Calculated properties

crystal, symmetry, case, functional, remark, result, lab value
monoclinic Rb2AsGeH, P2_1/m, -, SG4, -, formation energy -0.23 eV/atom, -
Ta, Im-3m, +2.25% shear strain between [001] and [110], HSE, -, computed band gap 0.00 eV, "unstrained Ta (Im-3m): band gap 0 eV (a metal, no gap)"
orthorhombic HfTi2VO8, C222, "biaxially strained by +1.6% in the (100) plane, cell otherwise fixed", HSE, -, largest spin moment on one atom 0.962 μB, -
tetragonal Ga2PAs, P4/mmm, -, HSE, doubtful: it includes the strain energy of another functional's geometry, formation energy 0.00 eV/atom, -
tetragonal Cu4NpO5, I4/m, -, GGA-PBEsol, -, elastic constant C44 21.18 GPa; largest spin moment on one atom 1.650 μB; Poisson's ratio (Hill average) 0.464; longitudinal speed of sound in a polycrystal 4.374 km/s; transverse speed of sound in a polycrystal 1.139 km/s; elastic Debye temperature 176.9 K, -
LuAuSi, P-6m2, -, PET-OMat-S (machine-learned potential), -, volume 19.2 Å³/atom, volume 18.79 Å³/atom (diffraction)
trigonal BaAg2C2O6, P-3, -, rev-vdW-DF2, -, electron effective mass 0.68 m_e, -
RuCo3Ge3Si, R3, -, optB86b-vdW, -, magnetic moment 0.11 μB/atom, -
orthorhombic Ti2In3, Fdd2, -, r²SCAN, -, computed band gap 0.00 eV, -
tetragonal BaScGeF, P4/nmm, -, r²SCAN, -, bulk modulus 43 GPa, -
rhombohedral RuCu3Al3, R3m, -, r2SCAN+rVV10, doubtful: it includes the strain energy of another functional's geometry, formation energy -0.14 eV/atom, -
Sr2PtNiO6, R-3, -0.5% biaxial strain in the (11-20) plane, r²SCAN, -, lattice constant c 13.04 Å; density 7.447 g/cm³; mean distance to the nearest neighbour 2.039 Å; shortest distance from O to its first shell of neighbours 1.925 Å; longest distance from O to its first shell of neighbours 2.020 Å; strain normal to the (11-20) plane 0.504 %, -